Lattice constant a: calculated and measured

I-Cu2WS4
- calculated, r²SCAN+D3(BJ): 5.395 Å
- calculated, rev-vdW-DF2: 5.417 Å
- calculated, r²SCAN+rVV10: 5.393 Å
- calculated, PBE+D3(BJ): 5.395 Å
- lab: 5.444 Å (powder XRD)

LiCo6Ge6 (P6/mmm)
- calculated, DFT-PBEsol: 4.971 Å
- calculated, DFT-PBE: 5.048 Å
- lab: 5.048 Å (diffraction)

Li2AuGa (F-43m)
- calculated, DFT-PBE: 6.254 Å
- calculated, DFT-PBEsol: 6.139 Å
- calculated, DFT (r2SCAN): 6.164 Å
- lab: 6.188 Å

CsCl-type ZrRu
- calculated, r²SCAN+D4: 3.254 Å
- calculated, HSE06+D3: 3.205 Å
- calculated, DFT (LDA): 3.203 Å
- calculated, hybrid DFT (HSE06): 3.249 Å
- calculated, r²SCAN-L: 3.27 Å
- calculated, DFT-PBEsol: 3.232 Å
- calculated, DFT-PBE: 3.27 Å
- calculated, SCAN: 3.255 Å
- lab: 3.25 Å (diffraction)
- lab: 3.253 Å (diffraction)